Sn3As4 (P-43m, No. 215) (at 3 GPa) was studied in r2SCAN meta-GGA, where its cell parameter a equals 5.699 Å, its density equals 5.882 g cm⁻³, its average nearest-neighbor distance equals 2.620 Å, its shortest center-to-vertex distance in the Sn coordination polyhedron equals 2.620 Å, its longest Sn–X distance (X = first-shell neighbor) equals 2.620 Å and its relative change in volume ΔV/V_0 equals -5.974 %.
Ir2Ni (P-3m1) was studied in r2SCAN meta-GGA, where its cell parameter a equals 2.681 Å, its unit-cell edge length c equals 6.334 Å, its density equals 18.67 g cm⁻³, its average nearest-neighbor distance equals 2.569 Å, its shortest center-to-vertex distance in the Ir coordination polyhedron equals 2.569 Å and its longest Ir–X distance (X = first-shell neighbor) equals 2.716 Å.
Experimentally, unstrained La2O2S (Ce2O2S type, P-3m1) has a = 4.052, c = 6.941 Å. Experimentally, unstrained La2O2S (P-3m1) has a density of 5.77 g/cm³. Within r2SCAN meta-GGA, hexagonal lanthanum oxysulfide (-2% uniaxial strain along [1-100]) is found to have a cell parameter a of 4.001 Å, a unit-cell edge length c of 6.995 Å, a density of 5.777 g cm⁻³, an average nearest-neighbor distance of 2.524 Å, a shortest center-to-vertex distance in the La coordination polyhedron of 2.399 Å and a longest La–X distance (X = first-shell neighbor) of 2.428 Å.
PtTi2ZrSi4 (Pm, No. 6) (-0.8% biaxial strain in the (001) plane) was studied in r2SCAN meta-GGA, where its cell parameter a equals 4.867 Å, its b equals 3.663 Å, its unit-cell edge length c equals 7.170 Å, its density equals 6.422 g cm⁻³, its average nearest-neighbor distance equals 2.456 Å and its shortest center-to-vertex distance in the Ti coordination polyhedron equals 2.520 Å.
HgCd2ZnLa4Si4 (C2, No. 5) (at 4.5 GPa) was studied in r2SCAN meta-GGA, where its cell parameter a equals 6.085 Å, its b equals 15.04 Å, its unit-cell edge length c equals 6.081 Å, its density equals 6.915 g cm⁻³, its average nearest-neighbor distance equals 2.713 Å and its shortest center-to-vertex distance in the Si coordination polyhedron equals 2.369 Å.
PtNbS2TeSe (P1, No. 1) was studied in r2SCAN+D3(BJ), where its cell parameter a equals 6.869 Å, its b equals 7.095 Å, its unit-cell edge length c equals 7.104 Å, its density equals 7.054 g cm⁻³ and its average nearest-neighbor distance equals 2.464 Å.
Within r2SCAN meta-GGA, TaTiW4 (C2/m) (-1.6% uniaxial strain along [010]) is found to have a cell parameter a of 10.22 Å, a b of 3.128 Å, a unit-cell edge length c of 6.377 Å, a density of 16.52 g cm⁻³, an average nearest-neighbor distance of 2.724 Å and a shortest center-to-vertex distance in the Ti coordination polyhedron of 2.785 Å.
IrAg2BaF8 (P2/m, No. 10) (+4.5% biaxial strain in the (100) plane) was studied in r2SCAN meta-GGA, where its cell parameter a equals 4.263 Å, its b equals 8.036 Å, its unit-cell edge length c equals 5.725 Å, its density equals 5.973 g cm⁻³, its average nearest-neighbor distance equals 2.176 Å and its shortest center-to-vertex distance in the F coordination polyhedron equals 1.939 Å.
C2Cl4 (P21/c, No. 14) (at 2 GPa) was studied in HSE06+D3, where its cell parameter a equals 5.197 Å, its b equals 7.473 Å, its unit-cell edge length c equals 7.147 Å, its density equals 2.261 g cm⁻³, its average nearest-neighbor distance equals 1.574 Å and its avg. 1NN shell distance (Cl site) equals 1.691 Å.
Measurements on C16H24B2P2 (P-1) find a = 6.761, b = 7.616, c = 9.075 Å (single crystal, 99 K, single-crystal X-ray diffraction, on the paper's own axes). Within r2SCAN+D3(BJ), C16H24B2P2 (P-1, No. 2) (at 0.5 GPa) is found to have a cell parameter a of 6.597 Å, a b of 7.477 Å, a unit-cell edge length c of 8.802 Å, a density of 1.269 g cm⁻³, an average nearest-neighbor distance of 1.155 Å and a shortest center-to-vertex distance in the P coordination polyhedron of 1.801 Å.
Within r2SCAN+D3(BJ), monoclinic benzene (C6H6) is found to have a cell parameter a of 5.543 Å, a b of 5.496 Å, a unit-cell edge length c of 7.710 Å, a density of 1.181 g cm⁻³, an average nearest-neighbor distance of 1.083 Å and a β (conventional cell) of 110.7 deg.
Al4GaN4As (I-4m2) (+1.5% uniaxial strain along [001]) was studied in r2SCAN meta-GGA, where its cell parameter a equals 3.251 Å, its unit-cell edge length c equals 23.73 Å, its density equals 4.086 g cm⁻³, its average nearest-neighbor distance equals 1.972 Å, its shortest center-to-vertex distance in the As coordination polyhedron equals 2.362 Å and its longest As–X distance (X = first-shell neighbor) equals 2.362 Å.
KNi2Sb2P2 (Immm) was studied in r2SCAN meta-GGA, where its cell parameter a equals 6.297 Å, its b equals 6.876 Å, its unit-cell edge length c equals 7.218 Å, its density equals 4.909 g cm⁻³, its average nearest-neighbor distance equals 2.462 Å and its shortest center-to-vertex distance in the Sb coordination polyhedron equals 2.508 Å.
MoRh5 (Cmmm) was studied in r2SCAN meta-GGA, where its cell parameter a equals 3.825 Å, its b equals 11.38 Å, its unit-cell edge length c equals 3.848 Å, its density equals 12.10 g cm⁻³ and its average nearest-neighbor distance equals 2.658 Å.
In the lab, YOBr (P4/nmm) shows a = 3.845, c = 8.255 Å (tetragonal, PbFCl type, single crystal). Within HSE06+D3, YOBr (yttrium oxybromide) (P4/nmm, No. 129) is found to have a cell parameter a of 3.818 Å, a unit-cell edge length c of 8.540 Å, a density of 4.929 g cm⁻³ and an average nearest-neighbor distance of 2.531 Å.
Within HSE06 hybrid DFT, Bi2FeF8 (C2/m, No. 12) is found to have a cell parameter a of 9.987 Å, a b of 7.340 Å, a unit-cell edge length c of 4.774 Å, a density of 6.320 g cm⁻³, an average nearest-neighbor distance of 2.106 Å and a β (conventional cell) of 110.0 deg.
As measured, Ca2SnO4 (Pbam) has a = 5.754, b = 9.702, c = 3.266 Å (diffraction, on the paper's own axes). Within HSE06 hybrid DFT, Ca2SnO4 (calcium orthostannate) (Pbam, No. 55) (+1% biaxial strain in the (100) plane) is found to have a cell parameter a of 5.714 Å, a b of 9.854 Å, a unit-cell edge length c of 3.299 Å, a density of 4.700 g cm⁻³, an average nearest-neighbor distance of 2.158 Å and a shortest center-to-vertex distance in the Sn coordination polyhedron of 2.030 Å.
Within HSE06 hybrid DFT, Cd3PbS4 (Pm, No. 6) is found to have a cell parameter a of 7.088 Å, a b of 4.203 Å, a unit-cell edge length c of 7.437 Å, a density of 5.053 g cm⁻³, an average nearest-neighbor distance of 2.574 Å and a β (conventional cell) of 93.84 deg.
Within GGA-PBE, CoNdB4 (Pbam, No. 55) is found to have a cell parameter a of 6.001 Å, a b of 11.63 Å and a unit-cell edge length c of 3.490 Å.
Ni4Fe3W (I4/mmm, No. 139) (at 2 GPa) was studied in GGA-PBEsol, where its cell parameter a equals 3.484 Å, its unit-cell edge length c equals 14.54 Å, its density equals 11.03 g cm⁻³, its average nearest-neighbor distance equals 2.463 Å, its shortest center-to-vertex distance in the W coordination polyhedron equals 2.463 Å and its longest W–X distance (X = first-shell neighbor) equals 2.544 Å.
AuCu3S2 (R32, No. 155) was studied in r2SCAN meta-GGA, where its cell parameter a equals 6.932 Å, its unit-cell edge length c equals 8.162 Å, its density equals 6.626 g cm⁻³, its average nearest-neighbor distance equals 2.187 Å, its shortest center-to-vertex distance in the S coordination polyhedron equals 2.162 Å and its longest S–X distance (X = first-shell neighbor) equals 2.309 Å.
Experimentally, Na2SO4 (Cmcm) has a = 5.627, b = 8.966, c = 6.974 Å (diffraction, on the paper's own axes) and a density of 2.697 g/cm³ (III, 298 K). phase III sodium sulfate was studied in GGA-PBEsol, where its cell parameter a equals 5.619 Å, its b equals 8.941 Å, its unit-cell edge length c equals 6.951 Å, its density equals 2.701 g cm⁻³ and its average nearest-neighbor distance equals 1.727 Å.
ZnHgSSe (R3m, No. 160) was studied in HSE06 hybrid DFT, where its cell parameter a equals 4.086 Å, its unit-cell edge length c equals 61.05 Å, its density equals 6.382 g cm⁻³ and its average nearest-neighbor distance equals 2.465 Å.
Within r2SCAN meta-GGA, Hf2Te (C2/m, No. 12) (+3% biaxial strain in the (001) plane) is found to have a cell parameter a of 15.70 Å, a b of 3.864 Å, a unit-cell edge length c of 9.883 Å, a density of 10.74 g cm⁻³, an average nearest-neighbor distance of 2.929 Å and a shortest center-to-vertex distance in the Hf coordination polyhedron of 2.891 Å.
Within r2SCAN meta-GGA, Zr4N3O (Cmmm, No. 65) is found to have a cell parameter a of 6.491 Å, a b of 9.193 Å, a unit-cell edge length c of 3.249 Å, a density of 7.244 g cm⁻³ and an average nearest-neighbor distance of 2.259 Å.
Within r2SCAN meta-GGA, NiSc5Mg4 (P4/mmm, No. 123) (+1% uniaxial strain along [001]) is found to have a cell parameter a of 3.211 Å, a unit-cell edge length c of 21.27 Å, a density of 2.883 g cm⁻³, an average nearest-neighbor distance of 3.056 Å, a shortest center-to-vertex distance in the Sc coordination polyhedron of 2.720 Å and a longest Sc–X distance (X = first-shell neighbor) of 3.268 Å.
When CaCO3 (vaterite) at ambient pressure is measured, the density is 2.653 g/cm³ (298 K, X-ray). Within r2SCAN meta-GGA, post-aragonite CaCO3 (Pmmn) (at 8 GPa) is found to have a cell parameter a of 4.893 Å, a b of 4.663 Å, a unit-cell edge length c of 4.237 Å, a density of 3.438 g cm⁻³, an average nearest-neighbor distance of 1.507 Å and a shortest center-to-vertex distance in the C coordination polyhedron of 1.278 Å.
Within r2SCAN meta-GGA, Bi2Si3O9 (P63/m, No. 176) (at 4 GPa) is found to have a cell parameter a of 6.738 Å, a unit-cell edge length c of 9.280 Å, a density of 5.882 g cm⁻³, an average nearest-neighbor distance of 1.687 Å, a shortest center-to-vertex distance in the O coordination polyhedron of 1.604 Å and a longest O–X distance (X = first-shell neighbor) of 1.647 Å.
Within r2SCAN meta-GGA, Pd2Rh2SbAs (P4mm, No. 99) (+2% uniaxial strain along [110]) is found to have a cell parameter a of 3.977 Å, a unit-cell edge length c of 6.348 Å, a density of 10.18 g cm⁻³, an average nearest-neighbor distance of 2.476 Å, a shortest center-to-vertex distance in the Pd coordination polyhedron of 2.453 Å and a longest Pd–X distance (X = first-shell neighbor) of 2.931 Å.
Within GGA-PBEsol, FeRuCe (Imma, No. 74) is found to have a cell parameter a of 4.692 Å, a b of 5.532 Å, a unit-cell edge length c of 7.441 Å, a density of 10.21 g cm⁻³ and an average nearest-neighbor distance of 2.607 Å.
Pd5SnTe2 (I4/mmm) (+1% biaxial strain in the (001) plane) was studied in r2SCAN+D3(BJ), where its cell parameter a equals 4.052 Å, its unit-cell edge length c equals 19.30 Å, its density equals 9.496 g cm⁻³, its average nearest-neighbor distance equals 2.685 Å, its shortest center-to-vertex distance in the Sn coordination polyhedron equals 2.810 Å and its longest Sn–X distance (X = first-shell neighbor) equals 2.865 Å.
Within r2SCAN meta-GGA, Zn3Hg3Se4Te2 (P3m1, No. 156) (+2% biaxial strain in the (0001) plane) is found to have a cell parameter a of 4.367 Å, a unit-cell edge length c of 20.83 Å, a density of 6.607 g cm⁻³, an average nearest-neighbor distance of 2.585 Å, a shortest center-to-vertex distance in the Te coordination polyhedron of 2.651 Å and a longest Te–X distance (X = first-shell neighbor) of 2.794 Å.